Calculated properties

crystal; symmetry; case; lab value; method; remark; result
Ti₆C₅F; P3̄m1; -; -; r²SCAN; -; formation enthalpy -1.17 eV per atom
Rb₃CrSe₄(010); Pnma; -; -; r2SCAN+rVV10; -; work function φ 3.25 eV
lanthanum disilicate(100); C2/m; -; -; r²SCAN; -; surface energy per unit area 0.89 J/m^2
BaSb₂Te₄; C2/m; -; -; r2SCAN+rVV10; -; "ρ 5.50 g cm⁻³; formation energy with respect to competing phases 71 meV atom⁻¹; atomisation energy per atom 3.15 eV per atom"
Ba3Si4Se; I4/mcm; -; -; r²SCAN; -; calculated energy gap 0.96 eV
Sr₂La₄Ni₇Ru₅(001); C2/m; non-spin-polarized; -; r²SCAN; -; work function φ 2.22 eV
K2Sc6Te9; P-3m1; -; -; r2SCAN+rVV10; -; formation enthalpy -1.45 eV per atom
CaCd(SO₄)₂; I4̄m2; -; -; r²SCAN; -; "ρ 3.91 g cm⁻³; formation energy with respect to competing phases 29 meV atom⁻¹; atomisation energy per atom 4.55 eV per atom"
GdSc₁₅O₂₄; P1; -; -; r²SCAN; -; bulk modulus B 165 GPa
Co₂Ni₅Ga₄Sb₄; R3̄m; -; -; r²SCAN; -; volume 15.1 Å³ per atom
Mn5Sc3Ti4O16; Pm; (10-1) surface; -; r²SCAN; may be polar; surface energy per unit area 1.11 J/m^2
BaSrZr₂Nb₂Ge₂O₂; P4/nmm; -; -; r²SCAN; -; "ρ 6.71 g cm⁻³; formation energy with respect to competing phases 105 meV atom⁻¹; atomisation energy per atom 5.69 eV per atom; density of states at the Fermi level 0.53 per eV per atom"
TiSnMoO₇; P2₁/c; -; -; r2SCAN+rVV10; -; net magnetization 0.00 μ_B/atom
Cs6As2Se7; P21/m; -; -; HSE06+D3; -; "calculated min. direct gap 1.96 eV; calculated energy gap including spin-orbit interaction 1.86 eV; ρ 4.39 g cm⁻³; formation energy with respect to competing phases 31 meV atom⁻¹"
Hf₁₂O₂₃; P1; -; -; SCAN; -; net magnetization 0.00 μ_B/atom
CsZr₁₂Si₁₂Te₈Se₄I; Cmmm; -; -; r2SCAN+rVV10; -; calculated energy gap 0.00 eV
NaHfTi₂Ta₄Bi₂; P4/mmm; -; -; r²SCAN; -; "ρ 11.40 g cm⁻³; formation energy with respect to competing phases 72 meV atom⁻¹; atomisation energy per atom 5.44 eV per atom; density of states at the Fermi level 0.90 per eV per atom"
Mg₉Sb₂AsN₃; Cmmm; -; -; r2SCAN+rVV10; -; net magnetization 0.00 μ_B/atom
Cs₂Hf₈NiBe₇HgTe₈; P1; -; -; r2SCAN+rVV10; -; volume 23.3 Å³ per atom
MoGeSi; P4/mmm; -; -; r²SCAN; -; calculated energy gap 0.00 eV
AuMoN₂(101̄1); P6₃/mmc; -; -; PBEsol; -; surface energy per unit area 2.04 J/m^2
Sc₄Ir₃Hg₂; R3̄m; -; -; r²SCAN; -; volume 19.5 Å³ per atom
NdZnAsO; R-3m; -; NdZnAsO (P4/nmm): optical gap = 1.9 eV (roughly, at an unstated temperature, by optical measurement); HSE06; 4f levels left out; "calculated min. direct gap 1.76 eV; calculated energy gap including spin-orbit interaction 1.49 eV"
Mo₄Cr₄Tc₄Si₂₃; P1; -; -; r²SCAN; -; bulk modulus B 219 GPa
LiMg₄SbTe₃; R3m; -; -; HSE06; -; calculated energy gap 2.51 eV
polar orthorhombic zirconia; -; -; -; r²SCAN; -; "hole polaron level above the VBM 1.51 eV; self-trapping energy E_ST of a hole 0.52 eV; O-centered hole polaron level depth 1.51 eV"
NaCa12Sn4SbTe18; P4mm; -; -; HSE06; -; "calculated min. direct gap 0.95 eV; calculated energy gap including spin-orbit interaction 0.82 eV"
Sc₂Ge₃Br₁₂; Pm; -; -; HSE06; -; "calculated min. direct gap 3.20 eV; calculated energy gap including spin-orbit interaction 3.16 eV"
SnGe19Si12; I-43m; (111) surface; -; r²SCAN; may be polar; surface energy per unit area 1.34 J/m^2
NdAgTi₂O₆; Pmc2₁; -; -; r²SCAN; -; formation enthalpy -3.00 eV per atom
cubic mercuric fluoride; -; -; formation enthalpy = -1.38 eV/atom (298 K); r²SCAN; -; formation enthalpy -1.61 eV per atom
Dy₆Ni₁₆Al₇; Fm3̄m; -; -; r²SCAN; 4f moments left out; "largest local moment 0.05 μB; μ_0M 0.03 T; unsigned degree of spin polarisation at E_F 2 %; E(lowest non-FM order) − E(FM) 8.6 meV per magnetic atom"